PuSb (Fm-3m)
functional: LDA
magnetic moment: 2.5 μB/atom
experimental value: saturation moment per atom 0.34 μB (single crystal, 5 K, SQUID magnetization)

YAl2GaN4 (Cmmm)
functional: HSE06
computed smallest direct gap: 3.494 eV
hole mass (harmonic mean over directions): 0.582 m_e

BSiSbN4 (R3)
functional: PBEsol
formation energy: -0.4 eV/atom

Hf2TiS4Se2 (P-3m1)
functional: r²SCAN+D3(BJ)
density of states within about 0.2 eV of the Fermi level: 0.074 states/eV per atom

LiNbO3-type TiMnO3, P = 2.5 GPa
functional: HSE06
computed smallest direct gap: 3.110 eV
largest spin moment on one atom: 4.125 μB
experimental value: TiMnO3 (R3c) at ambient pressure: ordered moment 3.9 μB (for Mn, at 2 K, by neutron diffraction)

Fe2ZrGa2 (I4/mmm)
functional: LDA
density of states within about 0.2 eV of the Fermi level: 0.664 states/eV per atom
spin polarisation near the Fermi level: 9.89 %
largest spin moment on one atom: 2.233 μB

Ga2Al4P5As (Cm)
functional: r2SCAN
hole mass (harmonic mean over directions): 0.333 m_e

In4Al3NAs6 (R3m), +4.5% biaxial strain in the (0001) plane
functional: r2SCAN
energy relative to the unstrained cell: 40.01 meV/atom
mean in-plane stress, positive in tension: 5.574 GPa

NiAlPb (F-43m)
functional: MACE-MPA-0 (machine-learned potential)
volume: 19 Å³/atom

Ag3TaSeTe3 (R3m)
functional: PET-OMat-S (machine-learned potential)
elastic constant C44: 11.19 GPa
Poisson's ratio (Hill average): 0.340
longitudinal speed of sound in a polycrystal: 2.946 km/s
transverse speed of sound in a polycrystal: 1.452 km/s
elastic Debye temperature: 161.2 K

InAlNSb (P21/m)
functional: PET-OMat-S (machine-learned potential)
volume: 20 Å³/atom

Ir2CoPtSi2 (P3m1)
functional: HISS
magnetic moment: 0.4 μB/atom